Calculated properties

compound, symmetry, system, method, remark, result, experiment
Ga3Al3As3Sb2P, #157, -, MACE-MPA-0+D3(BJ) (machine-learned potential), -, formation energy -0.30 eV per atom, -
RuO2, #136, -, DFT (LDA), doubtful: it includes the strain energy of another functional's geometry, formation energy -1.46 eV per atom, "formation enthalpy -1.054 eV/atom (tetragonal, 298 K)"
InAlO3, R3c, -, MACE-MPA-0 (machine-learned potential), -, elastic constant C44 84.41 GPa, -
LiGaS2, #156, -, DFT (PBEsol), -, lattice constant a 3.791 Å; lattice constant c 6.428 Å, -
Ni, Fm-3m, -, DFT (PBEsol), -, volume 10.4 Å³ per atom, volume 10.94 Å³/atom (diffraction)
TiSi, -, "(010) film, about 8 Å thick", DFT (r2SCAN), -, density of states within about 0.2 eV of the Fermi level 0.729 states/eV per atom, -
La2Al2I, #194, "neutral vacant La site, 30-atom cell", DFT (PBEsol), -, density of states within about 0.4 eV of the Fermi level 0.556 states/eV per atom, -
In3GaTe2Se2, #156, -, PBE+D3(BJ), -, lattice constant a 4.118 Å; lattice constant c 17.00 Å, -
(11-20)-oriented ordered Cs0.5Na0.5Cl surface, #166, 4.4 Å film, HSE06@PBE, -, electron affinity 1.19 eV, -
B20 NiSi, P213, -, DFT (PBEsol), -, lattice constant a 4.476 Å; density 6.428 g/cm³; mean distance to the nearest neighbour 2.347 Å; shortest distance between two atoms 2.347 Å, "NiSi (B31 (MnP type), Pnma): density 5.86 g/cm³"
Ga3AlGeO8, #8, "neutral vacant O site (site 4 of 8), 26-atom cell, from the pure elements", DFT (PBEsol), -, formation energy 4.29 eV, -
(100)-oriented ordered Si0.5Ge0.5 surface, #119, "5.9 Å film, hydrogen-capped", DFT (PBEsol), -, distance between the film's outermost nuclei other than H 3.913 Å; shortest distance between two atoms other than H 2.347 Å, -
In3Ga5Se8, -, sheet, PBE0@PBE, -, calculated band gap 3.31 eV, -
CdCl2, #166, "freestanding sheet, 5 layers", DFT (LDA), -, calculated smallest direct gap 3.262 eV, "bulk CdCl2 (R-3m): band gap 6.4 eV (single crystal, near-normal-incidence reflectance)"
CsRbSnIBr5, #44, -, DFT (PBEsol), -, mean distance from Br to its nearest neighbour 2.626 Å, -
BaZnPF, P4/nmm, "(100) surface, 4.2 Å film", vdW-DF2, -, ionization potential 4.04 eV, -
ordered Mg0.875Zn0.125O, #10, -, DFT (r2SCAN), -, lattice constant a 5.150 Å; lattice constant b 2.975 Å; lattice constant c 9.862 Å; β of the conventional cell 100.0 °, -
ordered Hf0.25Zr0.75C, #221, "neutral vacant C site (next to 2 Hf and 4 Zr), 32-atom cell", DFT (r2SCAN), -, mean outward shift of the defect site's first shell of neighbours 0.084 Å; largest shift of a host atom 0.099 Å, -
(110)-oriented fluorite-type Al2Cu surface, -, 8.1 Å film, PBE+D4, -, work function 4.67 eV, -
SnGeSi, #156, "neutral antisite Si on the Sn sublattice (next to 1 Ge and 3 Si), 36-atom cell, from the pure elements", DFT (PBE), -, formation energy -0.04 eV, -
(010)-oriented La2YLuO6 surface, #8, 7.6 Å film, MACE-MPA-0 (machine-learned potential), -, surface energy 0.96 J/m², -
Ti2CO2, I-4m2, "P substituting for C, 1 in 5", PBE+D3(BJ), doubtful, net spin moment of the cell 0.398 μB; largest spin moment on one atom 0.032 μB, -
SnGe2SeTe2, #156, "neutral vacant Sn site, 24-atom cell", rSCAN, -, calculated widest gap near the Fermi level 0.782 eV; calculated gap between filled and empty levels 0.000 eV, -
(11-20)-oriented TiN surface, #187, 5.7 Å film, DFT (PBEsol), -, surface energy 2.56 J/m², -